Calculated properties

the Bethe-Salpeter equation for an X-ray absorption spectrum (on r2SCAN's bands) run on Bi2Sn2S5 [Pnma], element: S (remark: at one of S's 5 sites) finished: S K-edge XANES first-peak cross section (BSE) = 0.32 Mb
HSE06 run on orthorhombic Dy2Se2Te [Immm] finished: calculated density = 6.32 g/cm^3, ΔE vs. competing phases = 10 meV per atom
r2SCAN+U run on ScV2O6 [P21/c] (remark: the magnetic order is undecided) finished: largest local moment = 0.71 Bohr magnetons, saturation magnetization = 0.13 T, ferromagnetic stabilization energy relative to the lowest competing magnetic order = 1 meV per magnetic atom
r2SCAN+rVV10 run on monoclinic Er3S6Sc(10-1) surface [P21/m] finished: surface energy = 0.97 J/m²
r2SCAN run on orthorhombic La2S5Th [Pnma] finished: V/N = 24.4 Å^3/atom
HSE06, on the structure from r2SCAN+rVV10, of the electrons alone, at long wavelengths run on orthorhombic Sc2Se3 [Fddd] finished: HSE06 birefringence = 0.042, refractive index from the HSE06 hybrid functional = 2.775
r2SCAN run on tetragonal S4SiZn2 [I-42m] finished: κph,a (300 K, r2SCAN BTE) = 11.76 W/(m·K), κph(300 K) parallel to b from the Peierls–Boltzmann equation at the r²SCAN level = 11.76 W/(m·K), lattice thermal conductivity along [001] at 300 K obtained by solving the BTE with r2SCAN force constants = 16.40 W/(m·K), r2SCAN BTE mean free path Λ50 at 50% thermal conductivity accumulation at 300 K = 176.3 nm, isotope-pure κph at T = 300 K, averaged over directions (BTE, r2SCAN) = 13.85 W/(m·K), four-phonon scattering rate of heat-carrying phonons normalized to their total rate at 300 K (Boltzmann equation, r2SCAN functional) = 10.7 %
r2SCAN+rVV10 run on HgIn2S4 [Fd-3m] finished: V/N = 23.1 Å^3/atom [observed: volume 22.57 Å³/atom (diffraction)]
r2SCAN run on rhombohedral GeTeZr2(01-12) surface [R3m] finished: surface energy = 1.12 J/m²
HSE06 with spin-orbit coupling run on trigonal AlPSi [P3m1], donors: 5, acceptors: 5, bias: 0.3 finished: calculated minimum direct gap minus fundamental gap = 1.04 eV, n-side electron DOS mass = 0.97 mₑ
r2SCAN run on orthorhombic BCFe6(100) surface [Pmc21] finished: surface energy = 2.26 J/m²
r2SCAN run on hexagonal CoSb3Zr5 [P63/mcm] finished: V/N = 20.7 Å^3/atom
r2SCAN run on tetragonal AgAl5Se8 [P-42m] finished: V/N = 25.0 Å^3/atom
r2SCAN run on HgGeTeO6 [P312] finished: κph,a (300 K, r2SCAN BTE) = 7.69 W/(m·K), κph(300 K) parallel to b from the Peierls–Boltzmann equation at the r²SCAN level = 7.69 W/(m·K), lattice thermal conductivity along [001] at 300 K obtained by solving the BTE with r2SCAN force constants = 3.42 W/(m·K), r2SCAN BTE mean free path Λ50 at 50% thermal conductivity accumulation at 300 K = 13.4 nm, isotope-pure κph at T = 300 K, averaged over directions (BTE, r2SCAN) = 6.36 W/(m·K), four-phonon scattering rate of heat-carrying phonons normalized to their total rate at 300 K (Boltzmann equation, r2SCAN functional) = 8.0 %
HSE06 run on orthorhombic CsCuS3Zr [Cmcm] finished: calculated electronic band gap = 1.56 eV [observed: band gap 1.42 eV (diffuse reflectance)]
r2SCAN+U run on monoclinic Mg2Nb2NiO8 [C2/c] (remark: without LO-TO splitting) finished: highest optical phonon frequency at Γ = 860 cm^-1